Relaxed structures from a DFT study of Ir on Bi's site in Bi2Te3 (R-3m)

They can include metastable forms and reference structures, such as a clean host or a free molecule. Learned potentials proposed many of the starting structures, and made any amorphous part.

A periodic cell (Bi19IrTe30), relaxed in r2SCAN+rVV10 with forces of up to 0.17 eV/Å left:
50
Lattice="-10.9873 3.8061 0 -2.1975 6.3435 -10.4599 -2.1975 -8.8809 -10.4599" pbc="T T T"
Te -4.404 -2.533 -20.911
Bi -8.765 -0.005 -18.89
Bi -13.187 0.019 -18.81
Te -10.981 -1.251 -17.086
Te -6.597 -1.289 -17.121
Te -13.179 2.538 -17.104
Te -8.762 -2.483 -14.252
Te -4.359 -2.489 -14.268
Te -6.578 1.331 -14.266
Te -13.18 -2.517 -14.239
Te -10.946 1.303 -14.187
Te -13.18 5.126 -14.228
Te -8.824 5.068 -14.224
Bi -10.982 -3.8 -12.494
Bi -6.574 -3.785 -12.52
Bi -13.179 -0.003 -12.499
Bi -8.799 0.034 -12.545
Bi -4.4 0.015 -12.491
Bi -6.606 3.806 -12.468
Bi -10.971 3.892 -12.481
Bi -13.184 7.64 -12.468
Te -8.786 -5.089 -10.474
Te -10.973 -1.261 -10.483
Te -4.41 2.528 -10.439
Te -8.792 2.573 -10.436
Te -6.587 6.332 -10.444
Te -10.981 6.354 -10.43
Te -4.4 -4.82 -10.296
Te -6.336 -1.426 -10.284
Te -2.465 -1.394 -10.245
Ir -4.415 -2.566 -8.695
Bi -2.208 -6.328 -8.435
Bi -8.753 -2.525 -8.425
Bi -6.617 1.211 -8.396
Bi -2.206 1.233 -8.404
Bi -11.033 1.279 -8.429
Bi -4.391 5.044 -8.358
Bi -8.773 5.067 -8.344
Te -6.259 -3.638 -7.038
Te -2.556 -3.617 -7.037
Te -4.41 -0.434 -7.01
Te -8.854 -0.062 -6.64
Te -6.586 3.731 -6.611
Te -11.016 3.762 -6.642
Te -2.224 3.756 -6.62
Te -2.195 -1.224 -3.787
Te -4.37 2.531 -3.808
Te -8.764 2.566 -3.78
Bi -2.204 1.252 -2.062
Bi -6.584 1.296 -2.013

A periodic cell (Bi19IrTe30, charge +2), relaxed in r2SCAN+rVV10 with forces of up to 0.15 eV/Å left:
50
Lattice="-10.9873 3.8061 0 -2.1975 6.3435 -10.4599 -2.1975 -8.8809 -10.4599" pbc="T T T"
Te -4.405 -2.543 -20.888
Bi -8.734 -0.024 -18.851
Bi -13.149 0.015 -18.784
Te -10.949 -1.251 -17.056
Te -6.552 -1.285 -17.095
Te -13.152 2.543 -17.082
Te -4.374 -2.494 -14.278
Te -6.598 1.319 -14.261
Te -13.184 -2.54 -14.235
Te -8.775 -2.524 -14.246
Te -10.963 1.292 -14.202
Te -13.195 5.109 -14.229
Te -8.841 5.074 -14.191
Bi -8.823 0.005 -12.568
Bi -10.998 -3.82 -12.461
Bi -6.572 -3.81 -12.534
Bi -13.198 -0.02 -12.533
Bi -4.422 0.015 -12.488
Bi -6.631 3.787 -12.452
Bi -10.997 3.889 -12.471
Bi -13.22 7.619 -12.459
Te -10.968 -1.252 -10.469
Te -8.767 -5.077 -10.434
Te -4.415 2.52 -10.415
Te -8.785 2.568 -10.42
Te -11.001 6.341 -10.413
Te -6.588 6.335 -10.418
Te -4.381 -4.802 -10.232
Te -6.315 -1.413 -10.24
Te -2.45 -1.382 -10.226
Ir -4.388 -2.541 -8.665
Bi -2.17 -6.348 -8.437
Bi -8.739 -2.489 -8.391
Bi -6.617 1.236 -8.378
Bi -2.206 1.244 -8.362
Bi -11.007 1.289 -8.409
Bi -8.754 5.059 -8.305
Bi -4.365 5.05 -8.325
Te -6.233 -3.616 -7.014
Te -2.536 -3.626 -7.027
Te -4.428 -0.422 -6.966
Te -8.842 -0.037 -6.606
Te -6.564 3.737 -6.584
Te -11.011 3.766 -6.619
Te -2.192 3.768 -6.587
Te -2.231 -1.227 -3.786
Te -4.396 2.525 -3.798
Te -8.793 2.553 -3.743
Bi -2.231 1.243 -2.058
Bi -6.602 1.309 -1.958

A periodic cell (Bi19IrTe30, charge +2, atomic moments summing to 1.3 μB), relaxed in r2SCAN+rVV10 with forces of up to 0.11 eV/Å left:
50
Lattice="-10.9873 3.8061 0 -2.1975 6.3435 -10.4599 -2.1975 -8.8809 -10.4599" pbc="T T T"
Bi -8.749 -0.054 -18.905
Bi -13.17 0.024 -18.815
Te -6.588 -1.288 -17.119
Te -10.954 -1.239 -17.096
Te -13.178 2.536 -17.102
Te -8.767 -2.51 -14.257
Te -4.36 -2.488 -14.293
Te -6.582 1.31 -14.271
Te -13.164 -2.506 -14.244
Te -10.938 1.275 -14.226
Te -13.192 5.112 -14.245
Te -8.79 5.086 -14.245
Bi -8.811 0.006 -12.563
Bi -10.983 -3.807 -12.475
Bi -6.571 -3.802 -12.541
Bi -13.188 -0.006 -12.54
Bi -4.415 0.018 -12.5
Bi -6.606 3.784 -12.473
Bi -10.953 3.9 -12.536
Bi -13.196 7.627 -12.476
Te -8.777 -5.083 -10.467
Te -10.973 -1.249 -10.47
Te -4.417 2.52 -10.434
Te -8.788 2.574 -10.436
Te -11.003 6.325 -10.435
Te -6.586 6.333 -10.446
Te -2.211 6.343 -10.449
Te -4.385 -4.793 -10.274
Te -6.34 -1.419 -10.258
Te -2.479 -1.375 -10.2
Ir -4.404 -2.533 -8.676
Bi -2.2 -6.345 -8.446
Bi -8.767 -2.5 -8.413
Bi -6.627 1.233 -8.391
Bi -11.03 1.283 -8.413
Bi -2.21 1.255 -8.358
Bi -4.386 5.043 -8.356
Bi -8.773 5.05 -8.337
Te -6.247 -3.649 -7.059
Te -2.556 -3.625 -7.02
Te -4.431 -0.41 -6.962
Te -8.859 -0.046 -6.63
Te -6.583 3.747 -6.606
Te -11.013 3.776 -6.621
Te -2.213 3.78 -6.602
Te -2.202 -1.227 -3.807
Te -4.385 2.532 -3.815
Te -8.781 2.564 -3.77
Bi -2.213 1.237 -2.083
Bi -6.599 1.316 -2.002

A periodic cell (Bi19IrTe30, charge -2), relaxed in r2SCAN+rVV10 with forces of up to 0.16 eV/Å left:
50
Lattice="-10.9873 3.8061 0 -2.1975 6.3435 -10.4599 -2.1975 -8.8809 -10.4599" pbc="T T T"
Bi -13.166 -0.031 -18.876
Bi -8.734 0.045 -18.897
Te -10.97 -1.299 -17.147
Te -6.565 -1.283 -17.138
Te -13.193 2.49 -17.125
Te -10.669 1.465 -14.564
Te -8.708 -2.474 -14.293
Te -6.475 1.358 -14.291
Te -4.332 -2.47 -14.234
Te -13.096 -2.36 -14.214
Te -13.191 5.112 -14.215
Te -8.852 5.063 -14.209
Bi -8.786 0.125 -12.731
Bi -6.553 -3.804 -12.501
Bi -10.957 -3.741 -12.53
Bi -4.389 0.02 -12.461
Bi -13.052 0.232 -12.475
Bi -6.648 3.866 -12.493
Bi -13.173 7.629 -12.479
Bi -11.195 3.599 -12.403
Te -13.154 -5.053 -10.474
Te -8.773 -5.089 -10.455
Te -10.909 -1.231 -10.5
Te -8.781 2.551 -10.483
Te -11.007 6.275 -10.451
Te -6.543 6.36 -10.485
Te -4.414 2.548 -10.438
Te -4.351 -4.756 -10.282
Te -6.35 -1.45 -10.212
Te -2.549 -1.425 -10.17
Ir -4.473 -2.573 -8.589
Bi -2.171 -6.311 -8.462
Bi -8.763 -2.577 -8.419
Bi -6.634 1.173 -8.389
Bi -2.244 1.225 -8.394
Bi -11.062 1.291 -8.428
Bi -8.76 5.06 -8.405
Bi -4.379 5.052 -8.368
Te -2.567 -3.636 -7.002
Te -6.329 -3.721 -6.926
Te -4.464 -0.458 -6.919
Te -11.004 3.788 -6.661
Te -8.88 -0.068 -6.646
Te -6.584 3.738 -6.629
Te -2.219 3.744 -6.635
Te -2.157 -1.155 -3.782
Te -8.767 2.581 -3.788
Te -4.344 2.558 -3.8
Bi -6.625 1.187 -2.053
Bi -2.15 1.321 -2.077

A periodic cell (Bi19IrTe30, charge +1, atomic moments summing to 0.7 μB), relaxed in r2SCAN+rVV10 with forces of up to 0.15 eV/Å left:
50
Lattice="-10.9873 3.8061 0 -2.1975 6.3435 -10.4599 -2.1975 -8.8809 -10.4599" pbc="T T T"
Te -4.408 -2.535 -20.908
Bi -8.755 -0.019 -18.881
Bi -13.173 0.015 -18.811
Te -10.972 -1.255 -17.084
Te -6.578 -1.29 -17.121
Te -13.17 2.538 -17.1
Te -8.768 -2.5 -14.256
Te -4.366 -2.49 -14.277
Te -6.586 1.325 -14.271
Te -13.181 -2.52 -14.246
Te -10.952 1.299 -14.203
Te -13.189 5.119 -14.236
Te -8.826 5.076 -14.225
Bi -8.81 0.023 -12.561
Bi -10.991 -3.805 -12.489
Bi -6.574 -3.794 -12.532
Bi -13.187 -0.006 -12.517
Bi -4.41 0.013 -12.495
Bi -6.614 3.798 -12.472
Bi -10.976 3.896 -12.493
Bi -13.199 7.633 -12.475
Te -8.78 -5.083 -10.466
Te -10.97 -1.258 -10.483
Te -4.412 2.527 -10.439
Te -8.788 2.569 -10.44
Te -10.992 6.35 -10.432
Te -6.589 6.336 -10.444
Te -4.39 -4.806 -10.267
Te -6.328 -1.424 -10.269
Te -2.462 -1.393 -10.241
Ir -4.405 -2.551 -8.681
Bi -2.19 -6.344 -8.442
Bi -8.749 -2.511 -8.415
Bi -6.619 1.225 -8.397
Bi -2.206 1.237 -8.397
Bi -11.022 1.284 -8.429
Bi -4.381 5.045 -8.357
Bi -8.767 5.063 -8.34
Te -6.248 -3.635 -7.031
Te -2.548 -3.626 -7.039
Te -4.42 -0.421 -6.989
Te -8.847 -0.049 -6.633
Te -6.58 3.736 -6.611
Te -11.014 3.765 -6.64
Te -2.211 3.76 -6.618
Te -2.21 -1.223 -3.799
Te -4.383 2.534 -3.816
Te -8.779 2.563 -3.776
Bi -2.217 1.254 -2.072
Bi -6.592 1.309 -2.003

A periodic cell (Bi37IrTe57), relaxed in r2SCAN+rVV10:
95
Lattice="-4.3949 10.1496 -10.4599 -15.3822 3.8061 0 -4.3949 12.687 10.4599" pbc="T T T"
Bi -17.594 12.687 -8.439
Bi -13.197 12.701 -8.433
Bi -8.799 12.696 -8.437
Te -8.78 15.241 -6.753
Te -13.167 15.253 -6.75
Te -4.397 7.6 -6.747
Te -15.384 11.422 -6.742
Te -10.984 11.421 -6.741
Te -6.593 11.421 -6.742
Te -17.578 15.229 -6.742
Te -13.178 17.786 -3.772
Te -10.982 6.365 -3.735
Te -6.582 6.367 -3.716
Te -17.591 10.163 -3.731
Te -13.185 10.177 -3.74
Te -8.78 10.171 -3.726
Te -4.395 10.177 -3.741
Te -15.378 13.985 -3.72
Te -10.965 13.974 -3.724
Te -6.596 13.978 -3.737
Te -17.584 17.783 -3.717
Te -8.792 17.794 -3.736
Bi -8.805 12.725 -2.075
Bi -13.173 5.086 -2.042
Bi -8.781 5.096 -2.029
Bi -4.384 5.117 -2.012
Bi -15.363 8.892 -2.048
Bi -10.979 8.9 -2.032
Bi -6.572 8.912 -2.024
Bi -17.568 12.699 -2.045
Bi -13.179 12.697 -2.01
Bi -19.785 16.515 -2.032
Bi -15.365 16.53 -2.047
Bi -10.961 16.531 -2.009
Bi -6.591 16.521 -2.028
Bi -17.579 20.332 -2.033
Bi -13.177 20.341 -2.027
Bi -8.787 20.33 -2.037
Te -15.386 3.832 -0.001
Te -10.987 3.817 -0.003
Te -6.59 3.823 -0.008
Te -2.195 3.824 -0.011
Te -13.185 7.618 -0.016
Te -8.789 7.626 -0.017
Te -15.373 11.419 -0.034
Te -10.978 11.434 -0.019
Te -13.181 15.239 -0.019
Te -8.803 15.222 -0.014
Te -19.784 19.05 -0.02
Te -10.984 19.038 -0.002
Te -15.39 19.051 -0.017
Te -21.985 22.846 -0.008
Te -13.196 22.842 -0.001
Te -17.586 22.852 0.001
Te -4.398 7.902 0.158
Te -6.337 11.276 0.181
Te -17.817 15.104 0.151
Ir -4.385 10.156 1.713
Bi -15.393 6.368 2.034
Bi -10.992 6.353 2.019
Bi -6.574 6.367 1.99
Bi -13.187 10.15 2.02
Bi -17.616 10.183 1.987
Bi -8.775 10.165 1.991
Bi -11.021 13.946 2.034
Bi -6.605 13.919 1.999
Bi -15.421 13.96 1.994
Bi -17.606 17.745 1.997
Bi -8.794 17.738 2.025
Bi -13.212 17.758 2.018
Bi -19.799 21.557 2.031
Bi -15.416 21.557 2.035
Bi -11.002 21.567 2.021
Te -19.783 16.096 3.345
Te -6.246 9.087 3.374
Te -17.921 12.893 3.356
Te -15.396 8.93 3.714
Te -10.963 8.884 3.709
Te -13.219 12.671 3.726
Te -8.791 12.685 3.716
Te -15.402 16.483 3.703
Te -11.005 16.493 3.718
Te -6.576 16.464 3.734
Te -17.609 20.282 3.735
Te -13.192 20.291 3.718
Te -15.404 11.453 6.73
Te -10.983 11.456 6.727
Te -6.603 11.464 6.729
Te -17.588 15.237 6.72
Te -13.189 15.246 6.73
Te -19.785 19.02 6.713
Te -8.799 15.312 6.778
Bi -15.383 13.982 8.429
Bi -10.997 13.982 8.449
Bi -6.578 13.987 8.45

A periodic cell (Bi37IrTe57, charge -2), relaxed in r2SCAN+rVV10:
95
Lattice="-4.3949 10.1496 -10.4599 -15.3822 3.8061 0 -4.3949 12.687 10.4599" pbc="T T T"
Bi -13.18 12.705 -8.452
Bi -8.815 12.671 -8.482
Bi -17.588 12.686 -8.449
Te -4.398 7.603 -6.771
Te -15.374 11.411 -6.765
Te -10.975 11.378 -6.797
Te -6.596 11.418 -6.775
Te -17.585 15.218 -6.75
Te -8.758 15.25 -6.791
Te -13.18 15.213 -6.707
Te -15.231 13.917 -3.914
Te -13.15 10.145 -3.77
Te -13.181 17.743 -3.774
Te -17.577 17.756 -3.766
Te -8.77 17.799 -3.754
Te -10.958 6.366 -3.738
Te -6.555 6.388 -3.714
Te -8.76 10.184 -3.718
Te -4.388 10.193 -3.729
Te -17.577 10.266 -3.671
Te -10.853 13.957 -3.731
Te -6.558 13.983 -3.716
Bi -13.158 5.091 -2.061
Bi -15.364 8.927 -2.066
Bi -13.158 12.701 -2.112
Bi -11.041 16.539 -2.057
Bi -13.211 20.203 -2.088
Bi -17.553 20.296 -2.08
Bi -8.799 20.326 -2.084
Bi -8.755 5.09 -2.023
Bi -4.335 5.122 -2.047
Bi -10.953 8.895 -2.026
Bi -6.551 8.922 -2.016
Bi -8.752 12.713 -2.027
Bi -17.541 12.896 -1.953
Bi -15.644 16.191 -1.973
Bi -19.754 16.528 -2.031
Bi -6.599 16.538 -2.035
Te -15.332 11.445 -0.079
Te -13.209 15.224 -0.067
Te -15.408 18.968 -0.065
Te -15.369 3.834 -0.019
Te -10.972 3.822 -0.017
Te -6.588 3.818 -0.024
Te -2.175 3.826 -0.032
Te -13.17 7.612 -0.02
Te -8.79 7.615 -0.019
Te -10.963 11.425 -0.033
Te -8.791 15.22 -0.003
Te -10.958 19.039 -0.034
Te -19.774 19.053 -0.034
Te -17.574 22.831 -0.045
Te -13.178 22.829 -0.019
Te -21.972 22.857 -0.016
Te -4.385 7.96 0.173
Te -6.367 11.283 0.211
Te -17.992 15.031 0.288
Ir -4.496 10.127 1.856
Bi -15.421 21.497 1.937
Bi -10.973 6.341 2.045
Bi -15.39 6.375 2.011
Bi -6.589 6.412 2.041
Bi -8.799 10.142 2.016
Bi -17.627 10.211 1.959
Bi -13.2 10.153 1.991
Bi -11.057 13.94 1.987
Bi -6.615 13.906 2
Bi -15.486 13.962 1.978
Bi -17.657 17.729 2.008
Bi -13.223 17.746 1.952
Bi -8.799 17.73 2
Bi -19.821 21.549 2.01
Bi -11 21.568 1.989
Te -17.979 12.876 3.408
Te -19.827 16.079 3.434
Te -6.397 8.994 3.498
Te -15.398 8.934 3.69
Te -10.988 8.875 3.72
Te -13.251 12.679 3.689
Te -8.815 12.689 3.699
Te -15.395 16.49 3.668
Te -11.013 16.486 3.675
Te -6.575 16.481 3.73
Te -17.604 20.271 3.698
Te -13.193 20.279 3.658
Te -15.397 11.451 6.722
Te -10.965 11.452 6.711
Te -6.595 11.456 6.708
Te -13.157 15.243 6.734
Te -17.557 15.252 6.7
Te -19.764 19.025 6.701
Te -8.771 15.314 6.76
Bi -15.371 13.984 8.41
Bi -6.553 13.967 8.428
Bi -10.97 13.975 8.466

A periodic cell (Bi37IrTe57, charge +1, atomic moments summing to 0.7 μB), relaxed in r2SCAN+rVV10:
95
Lattice="-4.3949 10.1496 -10.4599 -15.3822 3.8061 0 -4.3949 12.687 10.4599" pbc="T T T"
Bi -17.592 12.684 -8.439
Bi -13.198 12.695 -8.439
Bi -8.797 12.68 -8.443
Te -17.574 15.231 -6.752
Te -13.166 15.242 -6.754
Te -8.772 15.227 -6.758
Te -4.397 7.6 -6.75
Te -15.382 11.42 -6.745
Te -10.986 11.415 -6.747
Te -6.587 11.415 -6.747
Te -13.18 17.779 -3.782
Te -10.986 6.355 -3.735
Te -6.588 6.354 -3.728
Te -17.587 10.153 -3.738
Te -13.17 10.158 -3.734
Te -8.775 10.163 -3.729
Te -4.399 10.165 -3.738
Te -15.378 13.973 -3.725
Te -10.968 13.969 -3.737
Te -6.587 13.969 -3.736
Te -17.592 17.778 -3.721
Te -8.784 17.788 -3.748
Bi -4.388 5.065 -2.053
Bi -8.816 12.721 -2.088
Bi -15.362 16.525 -2.059
Bi -13.178 5.081 -2.045
Bi -8.784 5.083 -2.031
Bi -15.365 8.877 -2.05
Bi -10.97 8.887 -2.029
Bi -6.576 8.889 -2.03
Bi -17.573 12.681 -2.048
Bi -13.183 12.684 -2.022
Bi -19.785 16.503 -2.033
Bi -10.962 16.523 -2.024
Bi -6.586 16.517 -2.03
Bi -17.586 20.331 -2.028
Bi -13.182 20.327 -2.032
Bi -8.788 20.321 -2.039
Te -0.01 0.015 -0.005
Te -10.988 3.813 -0.007
Te -6.585 3.817 -0.014
Te -2.202 3.813 -0.023
Te -13.182 7.616 -0.017
Te -8.777 7.615 -0.013
Te -15.368 11.416 -0.037
Te -10.966 11.43 -0.016
Te -13.181 15.235 -0.019
Te -8.806 15.215 -0.016
Te -19.793 19.043 -0.017
Te -15.396 19.047 -0.02
Te -10.996 19.031 -0.005
Te -21.991 22.84 -0.008
Te -17.593 22.849 -0.004
Te -13.201 22.831 -0.006
Te -4.39 7.905 0.174
Te -6.332 11.264 0.197
Te -17.826 15.095 0.153
Ir -4.395 10.142 1.732
Bi -10.988 6.342 2.007
Bi -6.57 6.343 1.988
Bi -15.395 6.358 2.019
Bi -13.194 10.148 2.012
Bi -17.608 10.163 1.974
Bi -8.788 10.164 2.001
Bi -6.605 13.93 2.006
Bi -15.412 13.977 1.983
Bi -11.015 13.952 2.033
Bi -17.602 17.746 1.997
Bi -8.796 17.74 2.024
Bi -13.209 17.771 2.026
Bi -19.801 21.556 2.033
Bi -15.419 21.558 2.033
Bi -11.005 21.563 2.019
Te -6.262 9.071 3.382
Te -17.912 12.887 3.353
Te -19.787 16.099 3.355
Te -15.386 8.918 3.706
Te -10.973 8.88 3.712
Te -13.234 12.682 3.714
Te -8.798 12.681 3.719
Te -15.404 16.482 3.705
Te -11.008 16.495 3.721
Te -6.581 16.467 3.736
Te -17.612 20.275 3.733
Te -13.2 20.297 3.723
Te -15.405 11.447 6.726
Te -10.998 11.445 6.726
Te -6.604 11.444 6.72
Te -17.6 15.231 6.716
Te -13.198 15.232 6.729
Te -8.804 15.273 6.749
Te -19.787 19.01 6.709
Bi -15.392 13.978 8.423
Bi -11.007 13.962 8.448
Bi -6.576 13.965 8.443

A periodic cell (Bi37IrTe57), relaxed in r2SCAN+rVV10:
95
Lattice="-4.3949 10.1496 -10.4599 -15.3822 3.8061 0 -4.3949 12.687 10.4599" pbc="T T T"
Bi -17.584 12.697 -8.42
Bi -13.187 12.718 -8.414
Bi -8.794 12.705 -8.419
Te -4.399 7.614 -6.709
Te -15.386 11.433 -6.704
Te -10.99 11.426 -6.708
Te -6.596 11.435 -6.703
Te -17.582 15.244 -6.705
Te -13.169 15.276 -6.693
Te -8.785 15.256 -6.719
Te -10.983 6.353 -3.771
Te -6.582 6.358 -3.752
Te -17.584 10.164 -3.763
Te -13.184 10.161 -3.777
Te -8.784 10.163 -3.763
Te -4.391 10.164 -3.771
Te -15.369 13.975 -3.765
Te -10.957 13.96 -3.759
Te -6.594 13.969 -3.765
Te -17.573 17.776 -3.769
Te -13.179 17.775 -3.752
Te -8.804 17.788 -3.775
Bi -13.179 5.08 -2.054
Bi -4.389 5.084 -2.056
Bi -15.372 8.88 -2.064
Bi -8.806 12.713 -2.084
Bi -15.354 16.527 -2.089
Bi -17.59 20.327 -2.058
Bi -8.793 20.319 -2.053
Bi -8.79 5.09 -2.043
Bi -10.989 8.892 -2.047
Bi -6.583 8.904 -2.039
Bi -17.573 12.709 -2.049
Bi -13.183 12.685 -2.026
Bi -19.776 16.507 -2.045
Bi -10.963 16.515 -2.012
Bi -6.607 16.52 -2.047
Bi -13.186 20.341 -2.033
Te -15.387 3.829 0.002
Te -10.985 3.819 0.001
Te -6.588 3.828 -0.009
Te -2.199 3.821 -0.014
Te -13.186 7.622 -0.01
Te -8.793 7.628 -0.016
Te -15.368 11.416 -0.034
Te -10.977 11.434 -0.017
Te -13.191 15.241 -0.025
Te -8.803 15.221 -0.011
Te -15.393 19.04 -0.028
Te -10.986 19.037 -0.001
Te -19.785 19.055 -0.026
Te -21.982 22.847 -0.004
Te -13.198 22.844 0.005
Te -17.588 22.856 -0.001
Te -4.392 7.91 0.161
Te -6.338 11.288 0.177
Te -17.829 15.098 0.166
Ir -4.394 10.157 1.731
Bi -15.389 6.378 2.047
Bi -10.982 6.363 2.044
Bi -6.567 6.387 2.006
Bi -17.606 10.188 2.006
Bi -13.175 10.158 2.047
Bi -8.761 10.17 2.012
Bi -6.594 13.931 2.007
Bi -15.419 13.975 1.999
Bi -11.016 13.953 2.048
Bi -17.596 17.741 1.998
Bi -8.786 17.748 2.041
Bi -13.199 17.766 2.033
Bi -19.792 21.563 2.047
Bi -15.411 21.558 2.045
Bi -10.994 21.577 2.042
Te -6.25 9.101 3.382
Te -17.921 12.902 3.382
Te -19.783 16.105 3.368
Te -8.788 12.699 3.746
Te -15.403 16.495 3.734
Te -15.393 8.935 3.762
Te -10.96 8.891 3.767
Te -13.229 12.69 3.762
Te -11.001 16.5 3.754
Te -6.578 16.475 3.765
Te -17.613 20.278 3.763
Te -13.197 20.304 3.755
Te -15.416 11.449 6.678
Te -10.982 11.448 6.691
Te -6.597 11.434 6.689
Te -17.588 15.231 6.683
Te -13.189 15.235 6.697
Te -8.792 15.275 6.726
Te -19.779 19.001 6.681
Bi -15.395 13.976 8.41
Bi -11.008 13.976 8.439
Bi -6.582 13.964 8.436

A periodic cell (Bi19IrTe30, charge +1, net moment 1 μB), relaxed in HSE06:
50
Lattice="-10.9873 3.8061 0 -2.1975 6.3435 -10.4599 -2.1975 -8.8809 -10.4599" pbc="T T T"
Te -4.405 -2.535 -20.914
Bi -8.738 -0.02 -18.889
Bi -13.17 0.011 -18.817
Te -10.961 -1.254 -17.125
Te -6.574 -1.291 -17.144
Te -13.169 2.528 -17.135
Te -13.187 -2.517 -14.217
Te -8.76 -2.504 -14.225
Te -4.364 -2.492 -14.248
Te -10.973 1.281 -14.162
Te -6.589 1.316 -14.225
Te -13.176 5.114 -14.193
Te -8.832 5.083 -14.183
Bi -8.826 0.023 -12.565
Bi -10.993 -3.802 -12.484
Bi -6.567 -3.783 -12.516
Bi -13.198 -0.014 -12.503
Bi -4.407 0.009 -12.486
Bi -6.624 3.797 -12.461
Bi -10.966 3.897 -12.492
Bi -13.197 7.634 -12.469
Te -8.778 -5.084 -10.464
Te -10.97 -1.259 -10.48
Te -4.418 2.529 -10.443
Te -8.791 2.568 -10.446
Te -11 6.344 -10.443
Te -6.594 6.337 -10.45
Te -4.382 -4.789 -10.247
Te -6.312 -1.428 -10.25
Te -2.469 -1.394 -10.226
Ir -4.398 -2.551 -8.702
Bi -2.191 -6.34 -8.447
Bi -8.739 -2.509 -8.414
Bi -6.618 1.219 -8.406
Bi -2.213 1.232 -8.4
Bi -11.029 1.28 -8.436
Bi -4.377 5.046 -8.362
Bi -8.767 5.058 -8.353
Te -6.233 -3.632 -7.089
Te -2.551 -3.623 -7.085
Te -4.424 -0.426 -7.041
Te -8.845 -0.052 -6.663
Te -11.018 3.765 -6.675
Te -6.583 3.738 -6.645
Te -2.21 3.767 -6.645
Te -2.21 -1.216 -3.762
Te -4.386 2.557 -3.774
Te -8.783 2.567 -3.748
Bi -2.223 1.246 -2.077
Bi -6.599 1.323 -1.991

A periodic cell (Bi19IrTe30), relaxed in HSE06 with forces of up to 0.11 eV/Å left:
50
Lattice="-10.9873 3.8061 0 -2.1975 6.3435 -10.4599 -2.1975 -8.8809 -10.4599" pbc="T T T"
Te -4.402 -2.533 -20.915
Bi -8.757 -0.004 -18.897
Bi -13.187 0.014 -18.817
Te -10.975 -1.256 -17.13
Te -6.594 -1.288 -17.15
Te -13.184 2.527 -17.144
Te -13.183 -2.507 -14.206
Te -8.754 -2.485 -14.218
Te -4.355 -2.489 -14.236
Te -6.579 1.323 -14.214
Te -13.165 5.122 -14.178
Te -8.825 5.078 -14.179
Te -10.964 1.288 -14.144
Bi -10.984 -3.796 -12.488
Bi -6.566 -3.772 -12.503
Bi -13.19 -0.007 -12.481
Bi -8.815 0.036 -12.548
Bi -4.397 0.011 -12.478
Bi -6.61 3.808 -12.456
Bi -10.956 3.894 -12.48
Bi -13.18 7.643 -12.459
Te -8.786 -5.088 -10.473
Te -10.973 -1.261 -10.481
Te -4.413 2.53 -10.443
Te -8.794 2.568 -10.443
Te -10.989 6.347 -10.438
Te -6.591 6.333 -10.449
Te -4.396 -4.805 -10.278
Te -6.326 -1.433 -10.269
Te -2.467 -1.395 -10.233
Ir -4.408 -2.562 -8.721
Bi -2.21 -6.325 -8.443
Bi -8.745 -2.526 -8.424
Bi -6.616 1.202 -8.409
Bi -2.213 1.224 -8.409
Bi -11.041 1.275 -8.437
Bi -4.39 5.047 -8.365
Bi -8.776 5.058 -8.361
Te -6.245 -3.642 -7.102
Te -2.563 -3.622 -7.087
Te -4.417 -0.436 -7.062
Te -8.852 -0.063 -6.675
Te -6.591 3.73 -6.651
Te -11.022 3.76 -6.676
Te -2.227 3.76 -6.651
Te -4.37 2.556 -3.762
Te -2.187 -1.215 -3.743
Te -8.766 2.57 -3.749
Bi -2.206 1.25 -2.061
Bi -6.586 1.31 -2.002

A periodic cell (Bi19IrTe30, charge -2), relaxed in HSE06:
50
Lattice="-10.9873 3.8061 0 -2.1975 6.3435 -10.4599 -2.1975 -8.8809 -10.4599" pbc="T T T"
Bi -13.162 -0.041 -18.89
Bi -8.725 0.058 -18.898
Te -10.973 -1.303 -17.177
Te -6.564 -1.285 -17.163
Te -13.187 2.479 -17.163
Te -10.644 1.46 -14.552
Te -8.709 -2.481 -14.257
Te -4.331 -2.467 -14.197
Te -13.106 -2.352 -14.169
Te -6.486 1.342 -14.245
Te -13.176 5.107 -14.169
Te -8.853 5.064 -14.171
Bi -8.798 0.124 -12.723
Bi -6.549 -3.794 -12.486
Bi -10.968 -3.735 -12.519
Bi -4.383 0.026 -12.459
Bi -6.66 3.875 -12.486
Bi -13.17 7.631 -12.474
Bi -13.054 0.26 -12.449
Bi -11.216 3.552 -12.398
Te -13.156 -5.055 -10.473
Te -10.916 -1.234 -10.492
Te -8.786 2.556 -10.498
Te -11.003 6.271 -10.467
Te -6.55 6.361 -10.49
Te -8.772 -5.086 -10.445
Te -4.411 2.55 -10.441
Te -4.345 -4.735 -10.268
Te -6.329 -1.453 -10.196
Te -2.571 -1.442 -10.155
Ir -4.468 -2.574 -8.598
Bi -2.173 -6.314 -8.463
Bi -8.752 -2.579 -8.418
Bi -6.635 1.165 -8.407
Bi -2.245 1.225 -8.414
Bi -11.07 1.287 -8.439
Bi -8.764 5.062 -8.414
Bi -4.384 5.051 -8.377
Te -6.317 -3.718 -6.958
Te -2.565 -3.642 -7.045
Te -4.461 -0.447 -6.984
Te -8.872 -0.063 -6.681
Te -6.587 3.742 -6.667
Te -2.221 3.743 -6.676
Te -11.009 3.784 -6.702
Te -8.768 2.582 -3.757
Te -4.339 2.586 -3.752
Te -2.146 -1.15 -3.742
Bi -6.627 1.182 -2.053
Bi -2.152 1.317 -2.077
